First-principles data

[r2SCAN meta-GGA] NbRuP (#62): atomic volume = 14.1 Å³/atom
[r2SCAN meta-GGA] ZrTaOs2Si2 (Pmn21): ΔEf = -0.75 eV/atom
[HSE06 hybrid DFT] Ca2Ge2ICl5 (R-3m): calculated Eg = 0.51 eV
[r2SCAN meta-GGA] stannite Cu₂CdSnTe₄: calculated Eg (direct) = 0.16 eV
[r2SCAN meta-GGA] NiAlSi (#216): ΔEf = -0.53 eV/atom
[DD-r2SCANH with spin-orbit coupling] Lu₃AlO₆ (#146): calculated Eg = 7.31 eV
[r2SCAN meta-GGA] Be(BF₄)₂ (beryllium tetrafluoroborate) (#130): electronic part of the relative permittivity at the r²SCAN level = 1.70
[r2SCAN+U] Sr₂MnIrO₆ (#87): magnetic moment per atom = 0.20 μB per atom
[r2SCAN+U] CrNbO₄ (chromium niobate) (#65): incompressibility = 231 GPa; vs experiment: CrNbO4 (alloy, P42/mnm): bulk modulus 180 GPa
[r2SCAN meta-GGA] Fe₃Os₃Ga₂ (#115): calculated Eg = 0.00 eV
[r2SCAN meta-GGA] FeCo2As (Fm-3m): atomic volume = 12.0 Å³/atom
[r2SCAN meta-GGA] NaLiSb₂O₄ (#2): atomic volume = 16.9 Å³/atom